Calculated properties

W3MoO12 in Pmm2, +1.6% biaxial strain in the (001) plane / DFT (PBEsol) / volume 14 Å³/atom
Ca3GaN3 in P4/mmm / DFT (PBEsol) / density 3.489 g/cm³ / mean distance to the nearest neighbour 2.097 Å / lattice constant a 3.520 Å / lattice constant c 8.912 Å / mean distance from the Ga site to its 2 nearest neighbours 1.779 Å
fluorite PrO2 in Fm-3m, at 4 GPa / PBEsol+U / net moment 0.3 μB/atom
rock-salt NaI / DFT (LDA) / calculated smallest direct gap 3.604 eV; vs experiment: band gap = 5.9 eV (at an uncertain temperature)